compound & symmetry & case & measured & method & remark & result \\
\hline
L12 Au3Ni & - & at 2 GPa & - & DFT-PBEsol & - & lattice constant a 3.957 Å; crystallographic density Dx 17.41 g/cm³; average nearest-neighbor distance ⟨dNN⟩ 2.798 Å; shortest Au–neighbor distance in the first coordination shell 2.798 Å; d_max from Au to its first coordination shell 2.798 Å; relative volume variation -1.060 % \\
aluminum nitride AlN & Fm-3m & - & AlN (F-43m): highest zone-centre phonon = 646 cm⁻¹ (film, infrared spectroscopic ellipsometry) & DFT (LDA) & without LO-TO splitting & highest Γ-point phonon frequency 479 cm-1 \\
BiSbSeTe2 & R3m & +1.2% uniaxial strain along [0001] & - & PBE+D3(BJ) & - & V/N 30.7 Å^3/atom \\
cobalt platinum silicide Co2PtSi6 & Immm & - & - & DFT-PBEsol & - & heat of formation -0.57 eV per atom \\
paraelectric hexagonal YGaO3 & - & - & - & DFT-PBE & - & ε(0) 27.0 \\
ordered In0.25Ga0.25Al0.5Sb & P-4m2 & - & - & PET-MAD-S 1.6 (machine-learned potential) & - & lowest Γ-point phonon frequency excluding acoustic modes (imaginary reported as negative) 41.85 cm-1 \\
lanthanum tantalum oxide LaTaO4 & P2/c & - & - & DFT-PBEsol & - & harmonic mean of the directional hole effective masses 1.860 m0 \\
SnSi2O6 & C2/c & +0.5% biaxial strain in the (100) plane & - & DFT-PBE & - & calculated band-gap energy 3.30 eV \\
Nb5MoC3P3 & P3m1 & - & - & DFT-r2SCAN & - & calculated band-gap energy 0.00 eV \\
Ba2ZrPbO6 & P4/mmm & - & - & DFT-PBEsol & - & crystallographic density Dx 7.315 g/cm³; average nearest-neighbor distance ⟨dNN⟩ 2.275 Å; lattice constant a 4.242 Å; lattice parameter c 8.441 Å; Zr-site bond length averaged over the 6 nearest neighbours 2.101 Å \\
iron selenide FeSe & - & 2D form, +2% uniaxial strain along a shortest lattice vector & - & MACE-MPA-0 (machine-learned potential) & without LO-TO splitting & highest Γ-point phonon frequency 277 cm-1 \\
body-centered cubic Au & - & - & - & DFT-r2SCAN & doubtful & DOS near EF (about ±0.2 eV) 0.264 states/eV per atom \\